Calculations on BaO$_6$SrZr$_2$ (Pmm2, no. 25) with rev-vdW-DF2+U (remark: doubtful) yield a hole eff. mass (directional harmonic avg.) of 1.372 m_e.

Calculations on a sheet of PtS2 with PET-OMat-S (machine-learned potential) yield a wavenumber of the lowest-lying optical phonon at the Brillouin zone centre (negative if imaginary) of 286.5 cm⁻¹.

Calculations on t-O$_2$Zr (+3.6% biaxial strain in the (001) plane, other dimensions held) with rigid-ion Morse (force field) (remark: doubtful) yield a wavenumber of the lowest-lying optical phonon at the Brillouin zone centre (negative if imaginary) of 340.0 cm⁻¹.

Calculations on a sheet of MoTe4Br (+2% uniaxial strain in its plane, at right angles to a shortest lattice vector, other dimensions held) with DFT-PBE yield an E$_{vac}$ − E$_{CBM}$ of 3.9 eV.

With r2SCAN+rVV10, we obtain for As$_2$O$_7$Pb$_2$ (Fd-3m, no. 227) (remark: doubtful) a density of states within about 0.4 eV of the Fermi energy of 0.301 states/eV per atom.

Calculations on nevskite (BiSe) with DFT (LDA) yield an average volume per atom of 28 Å^3/atom. In the lab, BiSe (Fm-3m) shows a volume of 26.87 Å³/atom (diffraction).

Calculations on rock-salt CV with DFT-PBE yield an average volume per atom of 9 Å^3/atom. As measured, CV (Fm-3m) has a volume of 9.14 Å³/atom (diffraction).

With PET-MAD-S 1.6 (machine-learned potential), we obtain for Ru$_2$TaTi (P4/mmm, no. 123) (-1% biaxial strain in the (001) plane) an E$_{strain}$ of 2.205 meV atom⁻¹ and an average of the two in-plane principal stresses (tension taken as positive) of -2.204 GPa.